{"formula": "HfZrTi2Se8", "sg": "P3m1", "case": "under biaxial strain of +2% in the (0001) plane", "xc": "r2SCAN+D3(BJ)", "lattice constant a [Å]": 3.737, "unit cell dimension c [Å]": 24.08, "crystallographic density D_x [g/cm³]": 5.686, "mean nearest-neighbor separation [Å]": 2.631, "shortest bond length from Ti to its first coordination sphere [Å]": 2.593, "distance from titanium to the furthest atom in its first coordination sphere [Å]": 2.593}
{"formula": "Au2PbP2", "sg": "Cmcm", "case": "under biaxial strain of -0.75% in the (001) plane", "xc": "PBEsol", "lattice constant a [Å]": 3.207, "cell parameter along the b axis [Å]": 11.31, "unit cell dimension c [Å]": 11.26, "crystallographic density D_x [g/cm³]": 10.79, "mean nearest-neighbor separation [Å]": 2.381, "shortest bond length from Pb to its first coordination sphere [Å]": 2.871, "expt.": "Au2PbP2 (Cmcm): a = 3.236, b = 11.371, c = 11.218 Å (diffraction, on the paper's own axes)"}
{"formula": "GeSb2Se4", "sg": "I-4m2", "case": "at 1.5 GPa", "xc": "PBEsol", "lattice constant a [Å]": 5.607, "unit cell dimension c [Å]": 11.04, "crystallographic density D_x [g/cm³]": 6.050, "mean nearest-neighbor separation [Å]": 2.765, "shortest bond length from Ge to its first coordination sphere [Å]": 2.714, "distance from germanium to the furthest atom in its first coordination sphere [Å]": 2.805}
{"formula": "HfSn3O8", "sg": "C2/m", "case": "under biaxial strain of +2.4% in the (001) plane", "xc": "PBEsol", "lattice constant a [Å]": 9.795, "cell parameter along the b axis [Å]": 6.585, "unit cell dimension c [Å]": 4.637, "crystallographic density D_x [g/cm³]": 7.358, "mean nearest-neighbor separation [Å]": 2.068, "shortest bond length from Hf to its first coordination sphere [Å]": 2.081}